Q: What does DFT (r2SCAN) give for the (112) face of Al1 Ni1 Si1 (P4/nmm) (NM calculation)?
A: The WF is 4.79 eV.

Task: estimate the DFT (r2SCAN) result for the (311) face of Ag7 Mg1 (Fm3̄m).
Answer: γ_surf 1.05 J/m2

Q: What does DFT (r2SCAN) give for delta-tungsten mononitride (NM calculation)?
A: The formation energy is -0.15 eV atom⁻¹.
Measurements on WN (δ, WC-type, P-6m2) find a formation enthalpy of -24.5 kJ/mol (298 K).

Q: What does hybrid DFT (HSE06) give for molybdic anhydride (R3)?
A: The computed electronic band gap is 3.94 eV.
In the lab, MoO3 (orthorhombic alpha-MoO3, Pnma) shows a band gap of 3.2 eV.

Q: What does r²SCAN+rVV10 give for SbNOF8 (P1) (no spin)?
A: The mass per unit volume is 3.62 g cm⁻³ and the cohesive energy is 3.23 eV atom⁻¹.

Task: estimate the AMSET without the carriers' screening of phonons (r²SCAN's bands fitted to HSE06's, with spin-orbit coupling) result for Ag1 Au3 O6 (P1) (temperature: 900, bands: hse06, carriers: electrons, doping: 19).
Answer: intrinsic electron–polar-phonon scattering rate at 900 K 83.8 per ps, AMSET n-type conductivity at 900 K for n = 10¹⁹ cm⁻³ 5 S/cm and thermoelectric power from AMSET for 10¹⁹ electrons/cm³ at 900 K -525 uV/K

Task: estimate the DFT (r2SCAN) result for Ga6 Mg4 Pt7 (Im3̄m).
Answer: volume per atom 16.1 Å³ per atom

Task: estimate the DFT (r2SCAN) result for Mg1 Ru5 Sc4 (P4/mmm) (remark: the magnetic order is undecided).
Answer: largest atom-resolved magnetic moment 0.27 μ_B, μ_0M_s 0.05 T, magnitude of the spin polarization at the Fermi level 22 % and E(lowest non-FM order) − E(FM) 0.0 meV per magnetic atom

Task: estimate the DFT (r2SCAN) result for Cd3 Mg7 S8 Se2 (P3m1).
Answer: net magnetization 0.00 μB per atom

Task: estimate the DFT (r2SCAN) result for Ge1 Na2 Sn4 Zn1 (Cc).
Answer: mass per unit volume 5.13 g cm⁻³, E_hull (compound itself excluded from the hull) -6 meV/atom and cohesive energy 2.74 eV atom⁻¹

Task: estimate the DFT (r2SCAN) result for Bi1 Rh3 Sn2 (P6̄2m).
Answer: volume per atom 20.3 Å³ per atom

Q: What does hybrid DFT (HSE06) give for Br8 Pb1 Tl6 (R3̄)?
A: The computed direct band gap is 3.66 eV.

Q: What does r²SCAN, at 300 K with vibrations give for Cu1 Nb3 O8 (P2₁/c)?
A: The phonon-corrected volume V at 300 K from the r2SCAN meta-GGA is 11.69 Å³ per atom.
Measurements on Cu1 Nb3 O8 (P21/c) find a volume of 11.67 Å³/atom (diffraction).

Task: estimate the DFT (PBEsol) result for the (221) surface of Nb6InSb (Pm-3).
Answer: γ_surf 2.18 J/m2

Q: What does DFT (r2SCAN) give for Ti₂CH₂ (P3̄m1) (spin-orbit: if heavy)?
A: The r2SCAN electron-phonon resistivity at 300 K in the lowest-resistivity direction, including any SOC correction is 8.00 μΩ-cm, the resistivity anisotropy ρ_max/ρ_min (r2SCAN, with any spin-orbit correction) is 1.01, the electron-phonon resistivity at 77 K in the Ziman approximation is 0.35 μΩ-cm, the relative increase in electron-phonon resistivity with temperature at 300 K in r²SCAN (spin-orbit correction included, if any) is 0.515 % per K, the τ_Drude (300 K, r2SCAN, SOC-corrected where applicable) is 41.8 fs and the plasma frequency (r2SCAN, with any SOC correction) is 3.82 eV.

Task: estimate the r²SCAN, from the Fermi surface result for Cu5Te4 (Amm2).
Answer: mean free-carrier plasma frequency ω_pl 3.99 eV